Calculated properties

We ran HSE06 on Rb₆Cd₈O₁₁ (space group P2₁/c) and found that its computed least direct gap is 2.03 eV. When KBaCePaO6 (space group F-43m) is calculated with HSE06, the computed least direct gap is 4.12 eV. When BiAlTeO6 (space group Pna21) is calculated with HSE06, the computed least direct gap is 4.75 eV, the computed band gap with spin-orbit coupling is 4.34 eV, the density is 7.28 g/cm³ and the energy above competing phases is 57 meV/atom. When Ba₂CaF₆ (space group I4/mmm) is calculated with HSE06, the computed least direct gap is 8.66 eV. When BiSI (space group Pmmn) is calculated with HSE06, the computed least direct gap is 1.99 eV. When BiSI (Pnma) is measured, the smallest direct gap is 1.63 eV (room-temperature photoluminescence peak). We ran HSE06 on Be4P2Te (space group P3m1) and found that its computed least direct gap is 2.06 eV and its density is 3.43 g/cm³. We ran HSE06 on Rb₂Zn₁₀P₃I₁₃ (space group Cm) and found that its computed least direct gap is 3.20 eV. When CuZnTeI (space group I2₁2₁2₁) is calculated with HSE06, the computed least direct gap is 2.14 eV, the density is 5.47 g/cm³ and the energy above competing phases is 42 meV/atom. When CsHg(CO₃)F (space group P6̄) is calculated with HSE06, the computed least direct gap is 4.67 eV. We ran HSE06 on KNaAu₂H₆ (space group P4/nmm) and found that its computed least direct gap is 1.61 eV. When Sr₂BN₂Br (space group R3̄m) is calculated with HSE06, the computed least direct gap is 4.09 eV. When Li2NH (space group Pnma) is calculated with HSE06, the computed least direct gap is 3.57 eV. When Rb₂BeTiO₄ (space group F4̄3m) is calculated with HSE06, the computed least direct gap is 5.34 eV. We ran r2SCAN+U on beta-CoO₂H and found that its computed least direct gap is 2.83 eV. When NdZnPO (space group R3̄m) is calculated with HSE06 (remark: 4f levels left out), the computed least direct gap is 1.94 eV. When InTe (space group P6₃/mmc) is calculated with vdW-DF3-opt2, the computed least direct gap is 0.17 eV. When InTe (P63/mmc) is measured, the band gap is 1.8 eV (film, 2 layers, scanning tunnelling spectroscopy).